Simulation summary

r²SCAN run on SnZnRu2 in P4/mmm finished: volume = 14.9 Å³/atom
LDA run on WMoTi2C2 in P3m1, 2 + 2 superlattice finished: volume = 12.1 Å³/atom
SevenNet-l3i5+D3(BJ) (machine-learned potential) run on SnHf2SiO8 in P-1, 1 + 1 superlattice finished: volume = 11.2 Å³/atom
PET-OMat-S (machine-learned potential) run on WMoTa2N4 in P-6m2, 2 + 2 superlattice finished: volume = 10.6 Å³/atom
MACE-MPA-0 (machine-learned potential) run on CaAl2PbSi in P3m1 finished: volume = 24.3 Å³/atom
PBEsol run on α-Ti in P63/mmc finished: volume = 16.6 Å³/atom; vs expt.: volume = 17.66 Å³/atom (diffraction)
PBEsol run on ZnPb4 in Ccce finished: volume = 28.0 Å³/atom
PBE run on Al2ScYN4 in Cm finished: volume = 11.2 Å³/atom
SevenNet-0 (machine-learned potential) run on BNbO4 in I41/amd finished: volume = 9.2 Å³/atom; vs expt.: volume = 8.81 Å³/atom (diffraction)
PET-OMAD-S+D3(BJ) (machine-learned potential) run on Cd3STe2 in Imm2 finished: volume = 29.7 Å³/atom
revPBE+D3(BJ) run on Sr in Fm-3m finished: volume = 53.1 Å³/atom; vs expt.: volume = 56.32 Å³/atom (diffraction)
SevenNet-l3i5 (machine-learned potential) run on Co2CuGe2 in Pmma finished: volume = 13.0 Å³/atom